Calculations on InGaAl4P2Sb4 [Cm] with r²SCAN+SOC yield an energy of formation of -0.34 eV per atom.
With PBEsol, we obtain for LuScN2 [C2/m] a volume of 12.1 Å³ per atom.
With rev-vdW-DF2, we obtain for gamma′-GaSe [R-3m] an energy of formation of -0.56 eV per atom. As measured, GaSe (phase not stated) has a formation enthalpy of -158.99 kJ/mol (298 K).
Calculations on La6InAgZn4 [I4/mmm] with r²SCAN yield a density of states within about 0.4 eV of the Fermi level of 0.909 states/eV per atom.
Calculations on HgZn4S2Se3 [#160] with MACE-MPA-0 (machine-learned potential) yield an elastic constant C44 of 19.56 GPa, a Poisson's ratio (Hill average) of 0.316, a longitudinal speed of sound in a polycrystal of 4.054 km/s, a transverse speed of sound in a polycrystal of 2.101 km/s and an elastic Debye temperature of 244.0 K.
With r²SCAN, we obtain for Mg2Zn3STe4 [#160] (biaxial ε_∥ = +1%, (11-20) plane) a computed band gap of 1.65 eV.
Calculations on MoAs2 [#12] (+6.75% shear deformation between [001] and [010]) with HISS yield a density of states within about 0.2 eV of the Fermi level of 0.108 states/eV per atom, an energy relative to the unstrained cell of 15.27 meV/atom and a shear stress of 4.373 GPa.
With HISS, we obtain for GaBi [Fm-3m] a density of states within about 0.2 eV of the Fermi level of 0.493 states/eV per atom and a mean Fermi velocity of 13.95 10⁵ m/s.
Calculations on AuPbAs [R3m] with r²SCAN (remark: without LO-TO splitting) yield a top optical phonon of 255 cm⁻¹.
Calculations on Co7Al2 [#164] with r²SCAN (remark: without LO-TO splitting) yield a top optical phonon of 362 cm⁻¹.
Calculations on RbCu3TeSe [P3m1] with DD-r²SCANH yield a computed band gap of 2.87 eV.
Calculations on In5P2AsSb2 [#160] with r²SCAN yield a volume of 30.0 Å³ per atom.
Calculations on CuAlSe2 [#84] with vdW-DF2 yield a volume of 30.0 Å³ per atom. When CuAlSe2 (I-42d) is measured, the volume is 21.54 Å³/atom (diffraction).
Calculations on Cr6AlGe [Pm-3] with PBEsol yield a Poisson's ratio (Hill average) of 0.250, a longitudinal speed of sound in a polycrystal of 7.668 km/s, a transverse speed of sound in a polycrystal of 4.425 km/s and an elastic Debye temperature of 645.0 K.
With rev-vdW-DF2, we obtain for FrK3I4 [#65] an energy of formation of -1.72 eV per atom.
With PET-OMat-S (machine-learned potential), we obtain for InGaAl2N4 [#111] (P = 10 GPa) a mean lattice thermal conductivity at 300 K of 102.0 W/(m K), a lattice thermal conductivity across the c axis at 300 K of 111.2 W/(m K), a lattice thermal conductivity along the c axis at 300 K of 83.79 W/(m K) and a mean lattice thermal conductivity at 300 K with a single isotope of each element of 105.0 W/(m K).
Calculations on V2Mn [#139] (-1.5% biaxial (110) strain at constant perpendicular cell length) with HISS yield a density of states within about 0.2 eV of the Fermi level of 0.340 states/eV per atom, a mean Fermi velocity of 5.934 10⁵ m/s, an energy relative to the unstrained cell of 10.25 meV/atom and a mean in-plane stress, positive in tension of -9.607 GPa.
With DD-r²SCANH, we obtain for Cs2LiInF6 [#164] a computed band gap of 11.22 eV.
Calculations on Rh3NiGa2 [#65] with optPBE-vdW yield a volume of 13.6 Å³ per atom.
With r²SCAN, we obtain for hexagonal close-packed Ti (under uniaxial strain of -1% in the [11-20] direction) a lowest optical phonon at the zone centre (negative if imaginary) of 144.9 cm⁻¹.
Calculations on Y2Pt2Te [#187] (lattice parameters set to Y2Ni2Te values) with HSE06 yield a computed band gap of 0.00 eV.
Calculations on In3AsSb2 [#119] with PET-MAD-S 1.6 (machine-learned potential) yield an energy of formation of -0.27 eV per atom.
Calculations on ScRhNiIn [F-43m] with vdW-DF-cx yield a density of states within about 0.2 eV of the Fermi level of 0.757 states/eV per atom and a mean Fermi velocity of 4.100 10⁵ m/s.
Calculations on Ti3Pd5 [#123] (biaxial ε_∥ = +0.8%, (110) plane) with HSE06 yield an energy relative to the unstrained cell of 1.905 meV/atom and a mean in-plane stress, positive in tension of 2.457 GPa.